DFT results

* Cr2C (P-31m): DFT (PBEsol) volume 9.6 Å³/atom
* AlNaS2 (I-42d): HSE06+D3 volume 21.3 Å³/atom
* åkermanite-type CoSr2Si2O7: r2SCAN+U volume 13.9 Å³/atom
* Ga2SiTe (I-42d): HSE06 hybrid DFT volume 26.0 Å³/atom
* NiCrO4 (Cmcm): r2SCAN meta-GGA volume 11.3 Å³/atom; vs measured: volume = 11.57 Å³/atom (diffraction)
* Si2S (Cmcm): optB86b-vdW volume 21.3 Å³/atom
* Ir2Al2O7 (I-4m2): r2SCAN meta-GGA volume 9.9 Å³/atom
* RhCu2Al7 (P4/mnc): r2SCAN meta-GGA volume 15.0 Å³/atom